Computed values

Al2Se2Te (No. 160) | rev-vdW-DF2 | formation energy -0.63 eV/atom
AuBr (P42/ncm), -2% uniaxial strain along [100] | PBE+D3(BJ) | energy relative to the unstrained cell 0.494 meV/atom | uniaxial stress, positive in tension -0.279 GPa
Bi2TiAlO6 (No. 123), P = 3 GPa | r2SCAN meta-GGA | computed band gap 0.00 eV
rhombohedral BaTiO3 (No. 160), (10-10) biaxial strain, ε = -1.6% | SCAN | electron effective mass 0.88 m_e [observed: unstrained BaTiO3 (phase not stated): electron mass = 10 m_e (smallest effective mass, slightly oxygen-deficient)]
Ti2CN (P4/mmm) | PET-OMat-S (machine-learned potential) | lowest optical phonon at the zone centre (negative if imaginary) 294.8 cm⁻¹
InB2N3 (R-3c) | rev-vdW-DF2 | volume 11.1 Å³/atom
Sr2CuO2I2, two-dimensional structure, biaxial in-plane strain ε = -1% | DFT (PBE) (remark: doubtful) | density of states within about 0.2 eV of the Fermi level 0.132 states/eV per atom | mean in-plane stress, positive in tension -1.419 N/m
Zr4AlSn (No. 187) | rSCAN (remark: doubtful: it includes the strain energy of another functional's geometry) | formation energy -0.47 eV/atom
SrTi2HfO6 (P4/mmm) | r2SCAN meta-GGA | density of states within about 0.2 eV of the Fermi level 0.458 states/eV per atom
ordered Hg0.25Zn0.75Se0.5Te0.5 (No. 25), (001) biaxial strain, ε = +0.5% | r2SCAN meta-GGA | computed band gap 0.73 eV
ordered Cd0.5Zn0.5In2O4 (No. 216), uniaxial strain ε = -0.75% along [001] | DFT (PBEsol) | electron effective mass 0.15 m_e
Y2ScAlO6 (No. 148) | DFT (PBEsol) | formation energy -3.51 eV/atom
Hf3Zr2TiN6 (No. 8), uniaxial strain ε = -1% along [100] | DFT (PBE) | longest distance from Ti to its first shell of neighbours 2.265 Å | mean transverse strain 0.212 %
wurtzite MgO, P = 4.5 GPa | HSE06@PBE | computed smallest direct gap 5.189 eV [observed: MgO (rock salt, Fm-3m) at ambient pressure: band gap = 7.7 eV]
Bi2Te (No. 164), +1.5% (0001) biaxial strain, out-of-plane dimension fixed | PBE+D3 | energy relative to the unstrained cell 4.050 meV/atom | mean in-plane stress, positive in tension 1.241 GPa
ordered Hf0.5Zr0.5Cl4 (No. 2), (100) biaxial strain, ε = -3.6% | PBE+D3(BJ) (remark: doubtful) | hole mass (harmonic mean over directions) 1.557 m_e
GaAl2As3 (Cm), Cm order with 39% unlike pairs | DFT (PBEsol) | volume 23.0 Å³/atom
Ni3Zn3Ge2 (No. 6) | DFT (PBEsol) | density of states within about 0.2 eV of the Fermi level 0.386 states/eV per atom
ZrNbN2 (No. 187), (0001) biaxial strain, ε = -3% | SevenNet-l3i5 (machine-learned potential) | lowest optical phonon at the zone centre (negative if imaginary) 165.0 cm⁻¹
TaNiSi (F-43m) | LAK (remark: without LO-TO splitting) | highest zone-center phonon 295 cm-1
ordered Mg0.5Zn0.5S0.75Se0.25 (No. 1), P1 site ordering, fraction of unlike pairs = 67% | r2SCAN meta-GGA | energy relative to the Cm order with 58% unlike pairs 11.22 meV/atom
NaNbO3 (No. 38) | HSE06 hybrid DFT | computed smallest direct gap 4.483 eV [observed: NaNbO3 (Pbcm): smallest direct gap = 4.45 eV (295 K, spectroscopic ellipsometry)]
ordered Ga0.5Al1.5NAs (No. 160) | PBE+D3 | density of states within about 0.2 eV of the Fermi level 0.161 states/eV per atom
HfZr2N3 (No. 12), uniaxial strain ε = -1% along [001] | DFT (PBEsol) | density of states within about 0.4 eV of the Fermi level 0.317 states/eV per atom | energy relative to the unstrained cell 1.283 meV/atom | uniaxial stress, positive in tension -3.594 GPa